| compound | space group | system | method | remark | result | measured |
|---|---|---|---|---|---|---|
| rock-salt indium nitride(1 1 0) surface | Fm3̄m | 16.5 Å thin film | PBE+D4 | - | density of states N(E) averaged over approximately EF ± 0.2 eV 0.107 states/eV per atom | - |
| Hf₃VO₈ | Cm | - | r²SCAN | - | mean Hf–neighbor distance (5 nearest neighbors) 2.045 angstrom | - |
| gallium phosphide (GaP) | R3̄m | - | HSE06@PBE | - | calculated largest spacing between adjacent energy levels near the Fermi level 1.375 eV; calculated HOMO-LUMO energy gap ΔEHL 1.375 eV | GaP (phase not stated): band gap = 2.26 eV (indirect, p-type) |
| GST124 (GeSb₂Te₄) | R3m | two-dimensional crystal, layer count 1 | r²SCAN | doubtful | ionization potential (IP) 4.62 eV | - |
| BaAg₂S₂ | P3̄m1 | - | PBE+D3 | - | atomic volume 23.9 Å3/atom | volume = 23.97 Å³/atom (diffraction) |
| Sn3PbF8 | Pm-3m | - | GGA-PBEsol | - | formation energy -2.24 eV per atom | - |
| HInO2 | Pmn21 | - | GGA-PBEsol | - | formation energy -1.51 eV per atom | - |
| Ge₃SSeTe(0 1 0) surface | Cm | 10.0 Å thin film | rev-vdW-DF2 | - | ionization potential (IP) 5.17 eV | - |